With r2SCAN meta-GGA, we obtain for Li5V4B10F2 (#166) a bulk modulus B0 of 105 GPa. Calculations on post-perovskite CaIrO3 with r2SCAN meta-GGA yield a bulk modulus B0 of 180 GPa. When it is measured, the bulk modulus is 181 GPa (single crystal, single-crystal compression to 8 GPa). With r2SCAN meta-GGA, we obtain for SiTe2 (I-42d) a bulk modulus B0 of 3 GPa. Calculations on ThTaN3 (#63) with r2SCAN meta-GGA yield a bulk modulus B0 of 242 GPa. Calculations on KBiTe2 (#15) with r2SCAN meta-GGA yield a bulk modulus B0 of 13 GPa. Calculations on LaAg7Zn5 (#44) with r2SCAN meta-GGA yield a bulk modulus B0 of 93 GPa. With r²SCAN+rVV10, we obtain for CaSn2N2 (#166) a bulk modulus B0 of 46 GPa. With r2SCAN meta-GGA, we obtain for CsSc10Te12 (#11) a bulk modulus B0 of 34 GPa. With r2SCAN meta-GGA, we obtain for Hf5Ir2Cu3AlSn4 (Imm2) a bulk modulus B0 of 131 GPa. Calculations on Cs4Sc3O6 (#162) with r2SCAN meta-GGA yield a bulk modulus B0 of 26 GPa. With r2SCAN meta-GGA, we obtain for Li2YPt3 (P6/mmm) a bulk modulus B0 of 124 GPa. Calculations on CeAl3 (Pm-3m) with r2SCAN meta-GGA yield a bulk modulus B0 of 70 GPa. As measured, CeAl3 (P63/mmc) has a bulk modulus of 46 GPa.